Calculated properties

PBE run on HfNbC2 [R-3m], (11-20) surface plane, 4.8 Å film finished: electron work function = 3.8 eV
PBE run on L12 ScPt3 [Pm-3m], (111) surface plane, 9.2 Å film finished: electron work function = 4.8 eV
r2SCAN run on carbon (C) [R-3m], 2D form, 2 layers finished: electron work function = 4.3 eV; vs expt.: C (graphene, P63/mmc): work function 4.6 eV (monolayer)
r2SCAN run on VCoSi [F-43m], (110) surface, 3.8 Å film finished: electron work function = 4.4 eV
rev-vdW-DF2 run on Si5C2Ge3 [I-4m2], (100) surface plane, 7.1 Å film finished: electron work function = 4.8 eV
PBEsol run on cupric oxide (CuO) [P42/mmc], (101) surface plane, 12.6 Å film finished: electron work function = 5.4 eV; vs expt.: CuO (C2/c): work function 5.34 eV (photoelectric threshold of semiconductor, surface possibly not fully clean)
LDA run on B20 PtAl, (001) surface plane, 7.4 Å film finished: electron work function = 4.8 eV
vdW-DF run on Ir2ZnB2 [I4/mmm], (101) surface plane, 11.6 Å film finished: electron work function = 4.1 eV
PBEsol run on FeNiTlS2 [I-4m2], (100) surface plane, 3.7 Å film (remark: not the ground state) finished: electron work function = 4.7 eV
PBE run on YGa3 [P63/mmc], (0001) surface plane, 6.8 Å film finished: electron work function = 3.5 eV
PBEsol run on AuCuSn8 [C222], (010) surface, 11.6 Å film finished: electron work function = 4.1 eV
PBE run on r-TiAl2, (001) surface plane, 18.1 Å film finished: electron work function = 4.0 eV